[r2SCAN+U] Mg24Ni7VO32 (Pm-3m): shear modulus = 130 GPa, Young's modulus = 313 GPa
[r²SCAN] δ′-O₃SiSr (001) surface: surface energy = 0.83 J/m²
[r2SCAN+U] NiSn(BO3)2 (R-3) (remark: the magnetic order is undecided): largest atomic moment = 1.74 μB, magnetisation = 0.25 T, lead of parallel spins over the best other order = 0.0 meV per magnetic atom
[r2SCAN+rVV10] Ga₂Ta₃ (No. 127): magnetic moment = 0.00 μB per atom
[HSE06] Ba₃Cl₂In₂O₅ (No. 139): complexity factor of the electrons in HSE06 = 1.1, electron mass in HSE06, in the lightest direction = 0.26 mₑ, electron mass in HSE06, in the heaviest direction = 0.73 mₑ, least vertical distance from the electrons' band to the next, near its edge, in HSE06 = 1.03 eV, assured complexity factor of the electrons in HSE06 = 1.1, assured density-of-states mass of the electrons in HSE06 = 0.35 mₑ
[r2SCAN+rVV10, against HSE06's band edges] β-GeS2 (P21/c), Mn on Ge's site: depth of Mn's deepest level = 1.70 eV, defect's donor level, below the conduction-band bottom = 2.82 eV, defect's acceptor level, above the valence-band top = 1.77 eV
[r²SCAN] RbScSe₃Zn (No. 63): density = 4.47 g/cm³, energy above competing phases = -20 meV/atom, cohesive energy = 3.84 eV/atom
[r²SCAN] CHf₄NSn₂ (No. 164), neutral missing nitrogen atom, N-rich conditions: formation energy = 3.41 eV
[r2SCAN+rVV10] Y6GaSe5 (C2/m): shear modulus = 48 GPa, Young's modulus = 120 GPa
[r²SCAN] Sc4AgIn3 (P4/mmm), (104) surface: surface energy = 1.09 J/m²
[the study of adsorption in HSE06 (starting from r2SCAN's structures)] Si2BP (I-42d), (101) surface: adsorption energy of O by HSE06 = -2.05 eV
[r²SCAN] Cu₂InSc₆ (No. 71) (remark: the magnetic order is undecided): magnetic moment = 0.09 μB per atom
[r²SCAN] MgO₄V₂ (No. 141): shear modulus = 67 GPa, Young's modulus = 178 GPa
[the study of adsorption in BEEF-vdW (on RPBE's structures)] Rh₃Sn₇ (111) surface (No. 229), slab: large: spread of the adsorption energy of H over BEEF-vdW's ensemble = 0.12 eV, spread of the adsorption energy of CO over BEEF-vdW's ensemble = 0.11 eV, spread of the adsorption energy of H less that of CO over BEEF-vdW's ensemble = 0.09 eV
[r²SCAN] N₄NbTiZr (No. 38): magnetic moment = 0.00 μB per atom
[HSE06] zircon-type HoO₄V (remark: 4f levels left out): calculated least direct gap = 4.48 eV; vs observed: band gap = 3.79 eV (optical absorption)
[r²SCAN] Ni2PtSi4 (C2/m): bulk modulus = 178 GPa
[r²SCAN] LuNi₂Si₃ (No. 139): formation energy = -0.70 eV per atom
[r2SCAN, against HSE06's band edges] rock-salt BaO (No. 225), nickel interstitial: defect's deepest level, from the nearer band edge = 1.50 eV
[r²SCAN] Si₃Ti₂ (113) surface (No. 69): work function = 4.37 eV
[r²SCAN] W3MnB4 (Pmm2): density = 13.55 g/cm³, energy above competing phases = 5 meV/atom, cohesive energy = 6.89 eV/atom, states at Fermi level = 0.30 per eV per atom
[r²SCAN] NdPt₂Zn₉ (110) surface (No. 141) (remark: perhaps lowered by a distortion): surface energy = 1.14 J/m²
[r²SCAN] B₂GaO₆Sc (No. 148), neutral missing oxygen atom: change of the net moment by a vacancy = 0.00 μB
[r2SCAN+U] Cr₈O₂₁ (No. 2): calculated band gap = 1.50 eV
[r²SCAN] Al₂SnTe (No. 122): bulk modulus = 47 GPa
[r²SCAN] PtAg6 (R-3m), (11-20) surface: work function = 4.49 eV
[r²SCAN] CSTi₂ (No. 194): bulk modulus = 189 GPa; vs observed: bulk modulus = 191 GPa (powder, 298 K, high-pressure XRD)
[r²SCAN] Ba₃O₈Ti₃ (No. 63): volume = 14.4 Å³ per atom
[r2SCAN+rVV10] Cu₂MgSnTe₄ (No. 121): volume = 29.5 Å³ per atom
[DD-r2SCANH] BNd₃O₉W (No. 173) (remark: 4f levels left out): excess of the least direct gap over the band gap by DD-r2SCANH = 0.03 eV
[r²SCAN] LaGe (Cmcm): volume = 26.9 Å³ per atom; vs observed: volume = 26.46 Å³/atom (diffraction)
[HSEsol] Hg₃Mg₈Se₁₂Zn (No. 1): volume = 26.1 Å³ per atom